Calculations on orthorhombic intermetallic YNi4Sn (Cmmm, No. 65) with HSE06 yield an atomic volume of 15.0 Å³/atom.
Calculations on trigonal In4Ga2As3Sb3 (P3m1, No. 156) with r2SCAN yield an atomic volume of 29.9 Å³/atom.
With r2SCAN+D3(BJ), we obtain for tetragonal magnesium tin selenide (Mg3SnSe4) (I-42m, No. 121) an atomic volume of 28.6 Å³/atom.
With HSE06+D3(BJ), we obtain for rhombohedral La2Te2S (R-3m, No. 166) an atomic volume of 33.0 Å³/atom.
With PBEsol, we obtain for cubic lithium arsenide (Fm-3m, No. 225) an atomic volume of 14.0 Å³/atom. Experimentally, Li3As (P63/mmc) has a volume of 16.27 Å³/atom (diffraction).
Calculations on orthorhombic niobium tungsten oxide (NbWO4) (Cmmm, No. 65) with r2SCAN yield an atomic volume of 11.4 Å³/atom.
With LDA, we obtain for monoclinic sodium magnesium hafnium telluride (Na2MgHfTe4) (P2/m, No. 10) an atomic volume of 27.1 Å³/atom.
With PBEsol, we obtain for TaNbAs2O10 (Amm2) an atomic volume of 14.8 Å³/atom.
With r2SCAN, we obtain for tetragonal scandium antimonide (ScSb2) (I4/mcm, No. 140) an atomic volume of 25.0 Å³/atom.
Calculations on tetragonal Rb2MgGeTe4 (I-42m, No. 121) (biaxial ε∥ = -1.6%, (100) plane) with LDA yield an atomic volume of 32.0 Å³/atom.
With PBEsol, we obtain for orthorhombic ruthenium palladium silicide (RuPdSi2) (Pmc21, No. 26) an atomic volume of 13.8 Å³/atom.
Calculations on BaZnGa (C2/m) with PET-OMat-S (machine-learned potential) yield an atomic volume of 26.9 Å³/atom.
Calculations on elpasolite Cs2KScCl6 with HSE06 yield an atomic volume of 33.4 Å³/atom.
Calculations on cubic intermetallic KNaCaSn (F-43m, No. 216) with r2SCAN+D3(BJ) yield an atomic volume of 29.8 Å³/atom.
Calculations on rhombohedral lanthanum nickel silicide (LaNiSi2) (R3m, No. 160) with WC yield an atomic volume of 18.4 Å³/atom.
With r2SCAN, we obtain for tetragonal scandium niobium tin germanide (Sc4Nb4Sn3Ge) (I4mm, No. 107) an atomic volume of 21.0 Å³/atom.
Calculations on LuCuSi (P63mc) with PET-MAD-S 1.6 (machine-learned potential) (remark: doubtful) yield an atomic volume of 17.4 Å³/atom. In the lab, LuCuSi (P63/mmc) shows a volume of 17.33 Å³/atom (diffraction).
Calculations on Cd2SnO4 (Pbam) (+0.75% uniaxial strain along [001]) with PET-MAD-S 1.6+D3(BJ) (machine-learned potential) yield an atomic volume of 12.6 Å³/atom. When unstrained Cd2SnO4 (Pbam) is measured, the volume is 12.51 Å³/atom (diffraction).
With PET-OMAD-S+D3(BJ) (machine-learned potential), we obtain for hexagonal tungsten molybdenum sulfide (WMo3S8) (P-6m2, No. 187) an atomic volume of 16.3 Å³/atom.
With mBEEF, we obtain for δ′-niobium nitride (under 10 GPa pressure) an atomic volume of 10.2 Å³/atom. In the lab, NbN (P63/mmc) at ambient pressure shows a volume of 10.55 Å³/atom (diffraction).
With MACE-MPA-0 (machine-learned potential), we obtain for monoclinic Ag2VPO6 (C2/m, No. 12) an atomic volume of 13.3 Å³/atom. Experimentally, it has a volume of 12.33 Å³/atom (diffraction).
Calculations on orthorhombic intermetallic W2Nb (Cmmm, No. 65) with HSE06 yield an atomic volume of 16.3 Å³/atom.
Calculations on rhombohedral intermetallic Ru2Pt3 (R-3m, No. 166) with PBEsol yield an atomic volume of 14.4 Å³/atom.
Calculations on rhombohedral calcium platinum gallium oxide (Ca2PtGaO6) (R-3, No. 148) (under 12 GPa pressure) with PBEsol yield an atomic volume of 10.5 Å³/atom.